formula  symmetry  system  experiment  theory  remark  result
CaF2-type nickel disilicide  -  -  volume 13.17 Å³/atom (diffraction)  GGA-PBE  -  atomic volume 13.4 A^3/atom
T-phase bismuth iron oxide  -  -  BiFeO3 (R3c): ordered moment 3.75 μB (for Fe)  GGA-PBE  -  largest local spin magnetic moment μ_spin 3.928 μB
PdCo3Si4  R3  -  -  GFN1-xTB (tight binding)  -  c44 60.08 GPa; Voigt-Reuss-Hill Poisson ratio ν_VRH 0.348; aggregate compressional wave velocity VP 5.957 km s⁻¹; polycrystalline shear wave velocity 2.876 km s⁻¹; Debye temperature from elastic constants 417.1 K
tetragonal lead(II) titanate  -  uniaxially strained by +4.5% along [110], zero transverse strain  -  GW (G₀W₀@LDA)  -  calculated energy gap 3.14 eV
hexagonal lutetium sesquioxide  -  -  Lu2O3 (I213): volume 14.02 Å³/atom (diffraction)  GGA-PBEsol  -  atomic volume 12.6 A^3/atom
24R-carborundum  -  -  volume 10.37 Å³/atom (24-layer polytype, diffraction)  SevenNet-l3i5 (machine-learned potential)  -  atomic volume 10.5 A^3/atom
iron(III) oxychloride  -  2D sheet  -  BLYP  not the ground state  workfunction 6.34 eV
Pt2NbS6  C2/m  -  -  r²SCAN  -  average DOS within approximately ±0.2 eV of the Fermi level 0.517 states/eV per atom
BaSb2  P6/mmm  -  -  PBE+D3  -  softest optical mode frequency at q = 0 (negative if unstable) -62.63 cm^-1
VPt3O4F3  R3  -  -  PBE+U  -  E_f -1.27 eV per atom
Ta6ZrC7  R-3m  -  -  GGA-PBEsol  -  K0 328 GPa
cubic TaBiBa2O6  Fm-3m  uniaxially strained by +1.5% along [001], zero transverse strain  -  GGA-PBE  -  directionally averaged hole effective mass (harmonic mean) 0.372 m_0; elastic strain energy 2.430 meV atom⁻¹; uniaxial stress (+ tensile, − compressive) 3.430 GPa
ZnCdMg2O4  Pm  (001) biaxial strain, ε = +0.8%  -  MACE-MPA-0 (machine-learned potential)  -  atomic volume 13.4 A^3/atom
high-temperature clinoenstatite (magnesium metasilicate)  -  under uniaxial strain of +2% in the [001] direction  -  GGA-PBE  -  largest Si–ligand distance in the first coordination shell 1.698 Å; mean transverse strain ε_trans -0.471 %
Mn3OF5  P-1  (001) biaxial strain, ε = +4.5%  -  GGA-PBEsol  not the ground state  average DOS within approximately ±0.4 eV of the Fermi level 0.187 states/eV per atom; spin polarization near the Fermi level 99.96 %; largest local spin magnetic moment μ_spin 4.071 μB; elastic strain energy 22.21 meV atom⁻¹; average of the two in-plane principal stresses (tension taken as positive) 5.861 GPa
TaWS2Se2  P3m1  +1.2% uniaxial strain along [1-100]  -  PBE+D3(BJ)  -  elastic strain energy 1.479 meV atom⁻¹; uniaxial stress (+ tensile, − compressive) 2.146 GPa
scandium  Fm-3m  -  Sc (hcp, P63/mmc): bulk modulus 54.6 GPa  r²SCAN  -  K0 52 GPa
MoTiN2  P-3m1  -  -  GGA-PBE  -  average DOS within approximately ±0.4 eV of the Fermi level 0.364 states/eV per atom; energy per atom referenced to the P-6m2-ordered phase with 12% unlike pairs -23.27 meV atom⁻¹
Ir3RuO8  R-3  -  -  MACE-MPA-0 (machine-learned potential)  without LO-TO splitting  highest phonon wavenumber at q = 0 (without LO–TO splitting) 558 cm^-1
SbI3Cl8  P-1  under uniaxial strain of +1% in the [100] direction  -  PBE+D3(BJ)  -  softest optical mode frequency at q = 0 (negative if unstable) 36.77 cm^-1
Al2GaAs3  I-4m2  -  -  GFN1-xTB (tight binding)  -  softest optical mode frequency at q = 0 (negative if unstable) 59.28 cm^-1
MgSn3O4  -  2D sheet  -  HSE  -  calculated minimum direct band gap 3.554 eV
In4Te2SeS  P3m1  -  -  MACE-MPA-0+D3(BJ) (machine-learned potential)  -  E_f -0.38 eV per atom
Ru2PtAg  P3m1  -  -  r²SCAN  -  cell length a 2.747 Å; length of lattice vector c 27.29 Å; theoretical density 14.11 g/cm³; mean nearest-neighbour distance 2.668 Å; minimum first-shell distance around Ag 2.747 Å; largest Ag–ligand distance in the first coordination shell 2.916 Å
In2GaBN4  Cm  -  -  PET-OMat-S (machine-learned potential)  -  atomic volume 12.4 A^3/atom
NiPtGe2  Pmc21  under uniaxial strain of -1% in the [001] direction  -  PET-OMat-S (machine-learned potential)  -  atomic volume 15.2 A^3/atom
K2ClBr  R-3m  -  -  WC  -  E_f -2.08 eV per atom
InPS4  I-4  under uniaxial strain of +3% in the [100] direction  -  GGA-PBE  without LO-TO splitting  highest phonon wavenumber at q = 0 (without LO–TO splitting) 527 cm^-1
lithium selenoindate  Pna21  (010) biaxial strain, ε = -2%  -  PBEsol+D3  -  me* 0.21 m_0
CaRb2H4  I4/mmm  (110) biaxial strain, ε = -3%  -  GGA-PBEsol  without LO-TO splitting  highest phonon wavenumber at q = 0 (without LO–TO splitting) 1210 cm^-1
A15 Nb3Ge  Pm-3n  -  volume 17.25 Å³/atom (diffraction)  PET-OMat-S (machine-learned potential)  -  atomic volume 17.3 A^3/atom
Al2PSb  R3m  +0.8% biaxial strain in the (0001) plane  -  PET-MAD-S 1.6 (machine-learned potential)  -  softest optical mode frequency at q = 0 (negative if unstable) 74.98 cm^-1